{"formula": "AlCs2H6K", "sg": "Fm-3m", "xc": "PET-OMAD-S (machine-learned potential)", "G_VRH [GPa]": 17.44, "Young's modulus E in the Hill approximation [GPa]": 41.23, "elastic stiffness constant C11 [GPa]": 46.94, "elastic stiffness constant C12 [GPa]": 8.96, "elastic stiffness constant C44 [GPa]": 16.47, "Poisson's ratio (Voigt–Reuss–Hill average)": 0.182}
{"formula": "Ge2Si2TaV", "sg": "C2/m", "xc": "r2SCAN", "volume [Å³/atom]": 14.5}
{"formula": "Al3Cu2Sn", "sg": "Fmm2", "xc": "PBEsol", "electronic density of states near the Fermi level (within about 0.4 eV) [states/eV per atom]": 0.276, "G_VRH [GPa]": 52.97, "Young's modulus E in the Hill approximation [GPa]": 135.3, "highest Γ-point phonon frequency of the simulation cell [cm^-1]": 279.5, "excess enthalpy over a mechanical mixture of I4/mcm Al2Cu and I4/mcm Sn2Cu [meV/atom]": 38.58, "Poisson's ratio (Voigt–Reuss–Hill average)": 0.277}
{"formula": "Cd3PbSe4", "sg": "Pmmm", "xc": "PBEsol", "volume [Å³/atom]": 23.8}
{"formula": "β-Ga2Se3", "sg": "Cc", "case": "biaxially strained by -0.8% in the (001) plane", "xc": "r2SCAN", "strain energy [meV/atom]": 0.846, "mean in-plane normal stress in the tension-positive convention [GPa]": -0.683}
{"formula": "Cd3HgSTe3", "sg": "P3m1", "xc": "HSE06", "calculated E_g [eV]": 0.64}
{"formula": "ordered Ga0.5Al0.5P", "sg": "R-3m", "case": "biaxially strained by +3% in the (0001) plane", "xc": "PBEsol", "lowest q = 0 optical phonon frequency ν_opt (minus sign if imaginary) [cm^-1]": 58.42}
{"formula": "CaPbSr2Te4", "sg": "P2/m", "case": "under uniaxial strain of +1.5% in the [001] direction", "xc": "LDA", "strain energy [meV/atom]": 1.120, "σ (uniaxial, tension positive) [GPa]": 0.724}
{"formula": "Cd2Hg2S5Zn", "sg": "I-4m2", "xc": "PBEsol", "bulk modulus B [GPa]": 64}
{"formula": "AuF5Rb2", "sg": "P4/mmm", "xc": "r2SCAN", "remark": "doubtful", "electron effective mass [mₑ]": 2.21}
{"formula": "ordered Si0.25Ge0.75", "sg": "R3m", "case": "biaxially strained by -3% in the (0001) plane", "xc": "GFN1-xTB (tight binding)", "strain energy [meV/atom]": 21.04, "mean in-plane normal stress in the tension-positive convention [GPa]": -4.840}
{"formula": "L10 CoPt", "sg": "P4/mmm", "xc": "LDA", "net magnetic moment μ [μB/atom]": 1.07, "observed": "net moment = 1.2 μB/atom"}
{"formula": "GaAl4P5", "sg": "I-4m2", "xc": "HSEsol", "calculated E_g [eV]": 2.17}
{"formula": "ordered Ba0.5Sr0.5", "sg": "Pm-3m", "xc": "LDA", "electronic density of states near the Fermi level (within about 0.2 eV) [states/eV per atom]": 1.213, "average v_F [10⁵ m/s]": 3.263}
{"formula": "Al2LaMg6", "sg": "P4/mmm", "xc": "revTPSS", "volume [Å³/atom]": 23.2}
{"formula": "BaF5Lu", "sg": "P4/mmm", "xc": "r2SCAN", "directional harmonic mean hole mass ⟨1/m_h*⟩⁻¹ [mₑ]": 2.659}